Computed values

crystal	symmetry	expt.	functional	remark	volume per atom [Å3/atom]
Pt2B	P63/mmc	-	LAK	-	13.3
1T-GeI2	-	GeI2 (P-6m2): volume = 32.94 Å³/atom (diffraction)	BLYP	it relaxed far from the starting structure	73.1
demicheleite-(Cl) (BiSCl)	Pnma	volume = 25.33 Å³/atom (diffraction)	revPBE	it relaxed far from the starting structure	36.8
C16 Zr2Ni	I4/mcm	volume = 18.47 Å³/atom (diffraction)	optB86b-vdW	-	18.0
LuAu2	I4/mmm	-	r²SCANh	-	19.8
SeO2	P42/mbc	volume = 14.75 Å³/atom (286 K, diffraction)	vdW-DF2	-	16.5
L12 FePt3	-	volume = 14.42 Å³/atom (diffraction)	LAK	-	15.4
HgCdSBr	Cmmm	-	HSE06 hybrid DFT	-	28.6
MgCu2-type ZrFe2	-	volume = 14.83 Å³/atom (diffraction)	rev-vdW-DF2	-	14.1
CaBi2	Cmcm	volume = 30.82 Å³/atom (diffraction)	LAK	-	33.3
UAs2	P4/nmm	volume = 21.15 Å³/atom (diffraction)	vdW-DF-cx	-	20.4
zinc-blende BP	F-43m	volume = 11.77 Å³/atom (diffraction)	r2SCAN meta-GGA	-	11.7
full-Heusler Ni2HfSn	Fm-3m	volume = 15.19 Å³/atom (diffraction)	r²SCAN0	-	14.9
aeschynite-type CaTa2O6	-	volume = 12.41 Å³/atom (diffraction)	r²SCANh	-	12.3
Pb5Ge3O11	P3	volume = 16.95 Å³/atom (298 K, diffraction)	r²SCAN+D4	-	17.0
B2 ErAu	-	volume = 21.94 Å³/atom (diffraction)	r²SCANh	-	22.1
Al2SiO4(OH)2	Pnma	-	r²SCAN+rVV10	-	8.1
L21 Co2TiSi	-	-	r²SCAN+D4	-	11.6
forsterite (Mg2SiO4)	Pnma	volume = 10.37 Å³/atom (diffraction)	revPBE	-	11.0
Cu2ZnSnSe4	I-42m	volume = 22.93 Å³/atom (diffraction)	DFT (PBE)	-	23.9
Ni3Ti-type ZrPd3	-	volume = 15.74 Å³/atom (diffraction)	DFT (PBEsol)	-	15.6
hcp Co	-	volume = 11.07 Å³/atom (diffraction)	OFR2	-	10.4
Tl2Cd2(SO4)3	P213	volume = 14.69 Å³/atom (diffraction)	r2SCAN meta-GGA	-	14.8
ThSi2-type BaGe2	I41/amd	volume = 27.76 Å³/atom (diffraction)	LAK	-	29.6
InTe	Fm-3m	volume = 29.22 Å³/atom (diffraction)	revPBE+D3	-	29.1
LiBaB9O15	R-3c	volume = 11.37 Å³/atom (293 K, diffraction)	optB86b-vdW	-	11.5
rock-salt EuS	-	volume = 26.58 Å³/atom (diffraction)	r2SCAN meta-GGA	-	25.3
1T-HfTe2	P-3m1	-	rVV10	-	31.6
AlOCl	Pmmn	volume = 16.71 Å³/atom (diffraction)	revPBE	it relaxed far from the starting structure	19.9
Rb4Ge(P2Se6)2	Pca21	volume = 30.18 Å³/atom (293 K, diffraction)	HSE06 hybrid DFT	-	33.3
KLuW2O8	C2/c	volume = 12.78 Å³/atom (293 K, diffraction)	optB86b-vdW	-	12.9
rock-salt EuSe	Fm-3m	volume = 29.66 Å³/atom (diffraction)	PBE+D3	-	27.1